Simulation summary

At the r2SCAN+rVV10 level, KCuThSeS2 in Cmcm shows a theoretical E_g (direct) of 2.11 eV and a theoretical E_g^SOC of 2.10 eV. At the HSE06 hybrid DFT level, the strontium lead hydride Sr3PbH2 in Cmcm shows a theoretical E_g (direct) of 0.50 eV, a theoretical E_g^SOC of 0.27 eV and a theoretical lowest direct energy gap with spin–orbit effects of 0.27 eV. At the HSE06 hybrid DFT level, the cesium gold hydride Cs3AuH4 in Imm2 shows a theoretical E_g (direct) of 2.74 eV, a theoretical E_g^SOC of 2.49 eV and a theoretical lowest direct energy gap with spin–orbit effects of 2.71 eV. According to HSE06 hybrid DFT, the thallium palladium chromium sulfide Tl2PdCr2S6 in C2/m has a theoretical E_g (direct) of 0.90 eV and a theoretical E_g^SOC of 0.81 eV. According to HSE06 hybrid DFT, BaHfS3 in R-3 has a theoretical E_g (direct) of 3.53 eV, a theoretical E_g^SOC of 3.45 eV and a theoretical lowest direct energy gap with spin–orbit effects of 3.51 eV. According to HSE06 hybrid DFT, CaNiH3BP2O10 in C2/c has a theoretical E_g (direct) of 6.35 eV. According to HSE06 hybrid DFT, the cesium uranium ruthenium oxide Cs2U3RuO12 in R-3m has a theoretical E_g (direct) of 1.91 eV. According to HSE06 hybrid DFT, the sodium manganese hafnium telluride Na2MnHf2Te6 in C2/m has a theoretical E_g (direct) of 1.12 eV and a theoretical E_g^SOC of 0.71 eV. At the HSE06 hybrid DFT level, C10H10Cl4CuN2S in P-1 shows a theoretical E_g (direct) of 2.98 eV. At the HSE06 hybrid DFT level, AgSb2 in P21/c shows a theoretical E_g (direct) of 1.04 eV, a theoretical E_g^SOC of 0.77 eV and a theoretical lowest direct energy gap with spin–orbit effects of 1.01 eV. At the HSE06 hybrid DFT level, Eu2Ru2O7 in Fd-3m shows a theoretical E_g (direct) of 1.50 eV. As measured, PbI2 (P-3m1) has a band gap of 2.5 eV (earlier measurements by other methods) and a band gap of 2.55 eV. At the HSE06 hybrid DFT level, 6H-lead(II) iodide shows a theoretical E_g (direct) of 2.94 eV, a theoretical E_g^SOC of 2.05 eV and a theoretical lowest direct energy gap with spin–orbit effects of 2.05 eV.